Within PBEsol+D3(BJ), a 2D sheet of Zn₂PI (lattice fixed to that of Zn₂PBr) is found to have a calculated band gap of 1.44 eV.

Ge₃Si₅ (Pm, #6) (-2.4% uniaxial strain parallel to [100]) was studied in PBE, where its lattice constant a equals 6.639 Å, its lattice constant b equals 3.956 Å, its lattice constant c equals 13.00 Å, its density equals 3.486 g/cm³, its mean distance to the nearest neighbour equals 2.380 Å and its shortest distance from Ge to its first shell of neighbours equals 2.377 Å.

Hf₂Au (I4/mmm, #139) was studied in PBEsol, where its lowest optical phonon at the zone centre (negative if imaginary) equals 83.87 cm⁻¹.

Within PET-MAD-S 1.6 (machine-learned potential), a 2D sheet of Ta₂Se₃S (remark: without LO-TO splitting) is found to have a top optical phonon of 335 cm-1.

Within PBE, ZrGeO4 (Cmmm) is found to have a density of 5.497 g/cm³, a mean distance to the nearest neighbour of 1.964 Å, a lattice constant a of 6.601 Å, a lattice constant b of 6.751 Å, a lattice constant c of 3.089 Å and a mean distance from the Zr site to its 6 nearest neighbours of 2.095 Å.

Within rigid-ion Morse (force field), GeSi₂O₆ (C222, #21) ((010) in-plane biaxial strain of +1%) is found to have a volume of 15.0 Å³/atom.

Within AM05, GaAl₂N₃ (P6₃mc, #186) is found to have a hole mass (harmonic mean over directions) of 0.811 m_e.

CuSiSb₂ (P4/mmm, #123) (under an applied pressure of 6 GPa) was studied in rSCAN, where its volume equals 18.8 Å³/atom.

LiNbS₃ (R3c, #161) ((0001) in-plane biaxial strain of -3%) was studied in PBE0@PBE, where its calculated band gap equals 2.29 eV.

WP (P6̄m2, #187) was studied in SCAN, where its density of states within about 0.2 eV of the Fermi level equals 0.345 states/eV per atom and its mean Fermi velocity equals 7.305 10⁵ m/s.

Within PBE+U, Gd3Ni2CuPb12 (P-62m) is found to have a volume of 27.3 Å³/atom.

LaTiO₂S (P4/mmm, #123) was studied in PBE, where its volume equals 15.4 Å³/atom.

spinel Sc₂MnSe₄ (ε = -4.5% along [001], all other strain components zero) was studied in PBEsol, where its largest spin moment on one atom equals 3.961 μB, its energy relative to the unstrained cell equals 12.54 meV/atom and its uniaxial stress, positive in tension equals -3.611 GPa. In experiments on unstrained Sc2MnSe4 (Fd-3m), the ordered moment is 3.57 μB (for Mn, 1.25 K, neutron powder diffraction).

K2Sr2Si2O7 (P-3) was studied in SevenNet-0 (machine-learned potential), where its volume equals 17.8 Å³/atom.

Tl₂SiF₆ (Fm3̄m, #225) ((111) in-plane biaxial strain of -2%) was studied in PBEsol, where its volume equals 16.3 Å³/atom.

PdAg₃ (I4/mmm, #139) (-1.5% uniaxial strain parallel to [001]) was studied in EAM (force field), where its energy relative to the unstrained cell equals 0.625 meV/atom and its uniaxial stress, positive in tension equals -0.807 GPa.

InGaAlP3 (P3m1) (on the lattice of InGaAlAs3) was studied in PBEsol, where its bulk modulus equals 45 GPa.

CaMnN2 (P63/mmc) (+1.5% biaxial strain in the (11-20) plane, other dimensions held) was studied in PBE, where its net moment equals 0.74 μB/atom.

Within r2SCAN+rVV10, RbFeBr4 (P4/mmm) is found to have a net moment of 0.00 μB/atom.

Within HSE06, beta-Li₃VO₄ is found to have a calculated smallest direct gap of 5.770 eV. Experimentally, it has an optical gap of 3.87 eV (single crystal, UV-visible transmission edge).

Within PBE, Ta₅NbN₆ (Imm2, #44) (+1.6% equibiaxial strain in (001), other strain components zero) is found to have a density of states within about 0.4 eV of the Fermi level of 0.127 states/eV per atom, an energy relative to the unstrained cell of 12.95 meV/atom and a mean in-plane stress, positive in tension of 11.02 GPa.

Within LDA, SnC (Fm3̄m, #225) is found to have a volume of 13.4 Å³/atom.

Within PBE, Li₉Ge₄ (P6₃/mmc, #194) is found to have a volume of 15.9 Å³/atom. As measured, Li9Ge4 (Cmcm) has a volume of 16.61 Å³/atom (diffraction).

Within PBEsol, Bi2ScAlO6 (P-6m2) (remark: without LO-TO splitting) is found to have a top optical phonon of 789 cm-1.